First-principles data

vdW-DF3-opt2 predicts that sillenite bismuth silicon oxide has a bulk modulus of 63 GPa. In the lab, it shows a bulk modulus of 63 GPa (powder, synchrotron X-ray diffraction under pressure).
GGA-PBE predicts that hexagonal calcium fluoride phosphate (Ca5(PO4)3F) [P63/m] has a bulk modulus of 80 GPa. As measured, it has a bulk modulus of 98 GPa (fluorapatite).
PBE+D3 gives half-Heusler HfCoSb [F-43m] a bulk modulus of 152 GPa.
vdW-DF3-opt2 gives infinite-layer LaNiO2 a bulk modulus of 158 GPa.
r2SCAN, Reuss's bound at 300 K predicts that zinc-blende GaP [F-43m] has a bulk modulus of 86 GPa. Measurements on it find a bulk modulus of 88.7 GPa.
rVV10 predicts that orthorhombic iron diselenide has a bulk modulus of 110 GPa. Experimentally, it has a bulk modulus of 121.6 GPa (marcasite type (ferroselite), single crystal, 298 K, second-order Birch-Murnaghan fit to 46 GPa, X-ray diffraction under pressure).
revPBE+D3, Reuss's bound, as under hydrostatic pressure gives antigorite (Mg48Si34O85(OH)62) a bulk modulus of 63 GPa.
GGA-PBEsol predicts that Ca3Cr2Si3O12 garnet has a bulk modulus of 156 GPa. As measured, it has a bulk modulus of 155 GPa (uvarovite, powder, 298 K, Birch fit with B' fixed at 5, high-pressure X-ray diffraction).
DFT-LDA predicts that trigonal lead germanate (Pb5Ge3O11) [P3] has a bulk modulus of 42 GPa. When it is measured, the bulk modulus is 39.51 GPa (trigonal, single crystal, 298 K, Hill average of single-crystal constants, adiabatic, ultrasonic pulse).
revPBE+D3 predicts that rock-salt lanthanum monotelluride has a bulk modulus of 62 GPa. As measured, it has a bulk modulus of 60.6 GPa.
BLYP gives zinc-blende GaSb [F-43m] a bulk modulus of 36 GPa. Experiment gives GaSb (F-43m) a bulk modulus of 56.43 GPa.
BLYP predicts that chalcopyrite-type zinc germanium phosphide has a bulk modulus of 62 GPa. When ZnGeP2 (I-42d) is measured, the bulk modulus is 79 GPa (energy-dispersive x-ray diffraction in a diamond anvil cell).
PET-MAD, Reuss's bound at 300 K, on a structure that the potential relaxed and DFT didn't gives scheelite-type zirconium germanate a bulk modulus of 210 GPa. Experimentally, ZrGeO4 (I41/a) has a bulk modulus of 238 GPa.
HSEsol gives rhombohedral manganese bismuth telluride (Bi2MnTe4) [R-3m] a bulk modulus of 32 GPa.
BEEF-vdW, Reuss's bound, as under hydrostatic pressure predicts that TlSe-type thallium indium diselenide has a bulk modulus of 21 GPa.
PET-OMAD, Reuss's bound at 300 K, on a structure that the potential relaxed and DFT didn't gives cubic spinel germanium nitride a bulk modulus of 220 GPa. In the lab, it shows a bulk modulus of 296 GPa (γ).